Simulation summary

DFT (r2SCAN) gives UW4C4 (space group I4/m) a cell volume per atom of 12 A^3/atom.
DFT (r2SCAN) predicts that NbRe6B3 (space group P63mc) has a cell volume per atom of 12 A^3/atom.
r2SCAN+rVV10 gives chromic chloride (CrCl3) (space group P63/mcm) a mass per unit volume of 2.83 g/cm3, an E_hull (compound itself excluded from the hull) of 42 meV atom⁻¹ and a cohesive energy of 3.47 eV atom⁻¹. When CrCl3 (hexagonal) is measured, the density is 2.87 g/cm³ (298 K). When CrCl3 (phase not stated) is measured, the cohesive energy is 3.19 eV per atom (heats of formation).
DFT (r2SCAN) gives Li2AuAl (space group F-43m) a mass per unit volume of 6.73 g/cm3, an E_hull (compound itself excluded from the hull) of -42 meV atom⁻¹, a cohesive energy of 3.07 eV atom⁻¹ and a N(E_F) of 0.29 per eV per atom.
DD-r2SCANH with spin-orbit coupling gives CsSbS2 (space group C2/c) a DD-r²SCANH direct–fundamental gap difference E_g,dir − E_g of 0.00 eV.
PBEsol+U+V (U and V by linear response) gives La2NiO4 (space group Cmce) (element: Ni) a DFT+U+V bandgap E_g (PBEsol functional) of 2.52 eV. Experimentally, it has a band gap of 4.0 eV (charge-transfer gap from optical and X-ray absorption spectra).
a test of r2SCAN's magnetic order (no splitting calculated) predicts that RbMn2P2H (space group C2/m) has a HSE06-calculated average altermagnetic (AM) splitting of opposite-spin bands of 0.000 eV.
hybrid DFT (HSE06) predicts that rhodium orthovanadate (RhVO4) (space group P2/c) has a calculated direct band gap of 1.00 eV.
DFT (r2SCAN) gives Ti2NbPb (space group P42/mmc) an E_form of -0.1 eV atom⁻¹.
hybrid DFT (HSE06) gives Na2ZnGeO4 (space group Pc) a cell volume per atom of 13 A^3/atom. Measurements on Na2ZnGeO4 (Pc) find a volume of 13.26 Å³/atom (diffraction).
DFT (r2SCAN) gives Ni2IrSi (space group I4/mcm) a mass per unit volume of 12.03 g/cm3, an E_hull (compound itself excluded from the hull) of 29 meV atom⁻¹, a cohesive energy of 5.68 eV atom⁻¹ and a N(E_F) of 0.59 per eV per atom.
DFT (r2SCAN) gives Tl2ZnSe4 (space group I-4) a total magnetic moment per atom of 0.0 μ_B/atom.
DFT (r2SCAN) gives ThZnGa2 (space group Cmcm) a mass per unit volume of 9.04 g/cm3, an E_hull (compound itself excluded from the hull) of -3 meV atom⁻¹, a cohesive energy of 3.85 eV atom⁻¹ and a N(E_F) of 0.26 per eV per atom.
DFT-PBEsol predicts that HoHg2 (space group P6/mmm) (remark: 4f moments left out) has a total magnetic moment per atom of 0.0 μ_B/atom.
HSEsol gives Cs2AgBiBr6 (space group C2) a calculated E_g of 1.6 eV. Experimentally, Cs2AgBiBr6 (double perovskite, Fm-3m) has a band gap of 1.95 eV.
DFT (r2SCAN) gives Ho3Ir2Cu4Si6 (space group I4/mmm) an E_form of -0.8 eV atom⁻¹.